{"compound": "ThTe2Se", "space_group": "P2_1/m, no. 11", "method": "r2SCAN", "volume [Å³ per atom]": 33.9}
{"compound": "C2N4S2", "space_group": "C2/m, no. 12", "method": "r²SCAN+D4", "volume [Å³ per atom]": 15.8}
{"compound": "NiSnSb2", "space_group": "Immm", "method": "r2SCAN", "volume [Å³ per atom]": 23.9}
{"compound": "half-Heusler NbIrGe", "method": "r2SCAN", "volume [Å³ per atom]": 17.9, "experiment": "NbIrGe (Pnma): volume = 15.52 Å³/atom (diffraction)"}
{"compound": "Li7CuFe2O10", "space_group": "P-1, no. 2", "method": "r²SCAN+U", "volume [Å³ per atom]": 8.3}
{"compound": "α-Fe2O3", "method": "PBE", "volume [Å³ per atom]": 10.7, "experiment": "volume = 10.06 Å³/atom (diffraction)"}
{"compound": "Li5FeN2", "space_group": "P6/mmm, no. 191", "method": "r2SCAN", "volume [Å³ per atom]": 11.0}
{"compound": "Rb3MgH5", "space_group": "I4/mcm, no. 140", "method": "r²SCAN+rVV10", "volume [Å³ per atom]": 20.6, "experiment": "Rb3MgH5 (P4/ncc): volume = 22.23 Å³/atom (diffraction)"}
{"compound": "Ti2InC MAX phase", "method": "r2SCAN", "volume [Å³ per atom]": 15.0}
{"compound": "VMo2N3", "space_group": "P6_3mc, no. 186", "method": "r2SCAN", "volume [Å³ per atom]": 9.5}
{"compound": "pyrochlore FeF3", "method": "PBE", "volume [Å³ per atom]": 17.9, "experiment": "volume = 17.20 Å³/atom (diffraction)"}
{"compound": "Hg2Pt3O8", "space_group": "C2/m, no. 12", "system": "no spin", "method": "r2SCAN", "volume [Å³ per atom]": 12.3}
{"compound": "Sc3Os", "space_group": "Pm-3n, no. 223", "method": "r2SCAN", "volume [Å³ per atom]": 19.6}
{"compound": "Rb4CrTe3", "space_group": "Cmcm, no. 63", "method": "r2SCAN", "volume [Å³ per atom]": 52.2}
{"compound": "LiLaMo2O8", "space_group": "I-4, no. 82", "method": "r2SCAN", "volume [Å³ per atom]": 13.4}
{"compound": "ErPdSi", "space_group": "Imm2", "method": "PBE", "volume [Å³ per atom]": 18.5}
{"compound": "Ca3Sn5", "space_group": "P-62m, no. 189", "method": "r2SCAN", "volume [Å³ per atom]": 29.1}
{"compound": "CuZn2GaSe4", "space_group": "I-4, no. 82", "method": "r²SCANh", "volume [Å³ per atom]": 22.2}
{"compound": "LaAg2", "space_group": "Imma, no. 74", "method": "PBE", "volume [Å³ per atom]": 24.9}
{"compound": "Cs2WS4", "space_group": "Cmc2_1, no. 36", "method": "r²SCAN+rVV10", "volume [Å³ per atom]": 33.4, "experiment": "Cs2WS4 (Pnma): volume = 33.20 Å³/atom (170 K, diffraction)"}
{"compound": "Sr2CaAs2", "space_group": "P2_1/m, no. 11", "method": "r2SCAN", "volume [Å³ per atom]": 32.3}
{"compound": "LiBePO4", "space_group": "Pc, no. 7", "method": "HSE06", "volume [Å³ per atom]": 9.9}
{"compound": "KBaBiCl6", "space_group": "P-31c, no. 163", "method": "r2SCAN", "volume [Å³ per atom]": 34.8}
{"compound": "Zr2Co4SnGe", "space_group": "R-3m", "method": "r2SCAN", "volume [Å³ per atom]": 14.6}
{"compound": "Pb2TeO5", "space_group": "C2/c, no. 15", "method": "PBE", "volume [Å³ per atom]": 15.5, "experiment": "volume = 14.66 Å³/atom (diffraction)"}
{"compound": "KNiCl3", "space_group": "Imma", "method": "r²SCAN+U", "volume [Å³ per atom]": 22.4, "experiment": "KNiCl3 (P63cm): volume = 23.80 Å³/atom (diffraction)"}
{"compound": "Hg2As2O3", "space_group": "I2_13, no. 199", "method": "r²SCAN+rVV10", "volume [Å³ per atom]": 21.2}
{"compound": "NiMnO2(OH)2", "space_group": "P2_1/c, no. 14", "method": "r2SCAN", "volume [Å³ per atom]": 7.5}
{"compound": "CsYTe4", "space_group": "P4/nbm, no. 125", "method": "r²SCAN+rVV10", "volume [Å³ per atom]": 36.9}
{"compound": "LaRu2As2", "space_group": "I4/mmm, no. 139", "method": "r²SCAN+rVV10", "volume [Å³ per atom]": 18.8}
{"compound": "α-MnAs", "space_group": "P6_3/mmc, no. 194", "method": "PBE", "volume [Å³ per atom]": 15.9, "experiment": "MnAs (Pnma): volume = 16.73 Å³/atom (diffraction)"}
{"compound": "WMnB2", "space_group": "Pmc21", "method": "PBE", "volume [Å³ per atom]": 9.5}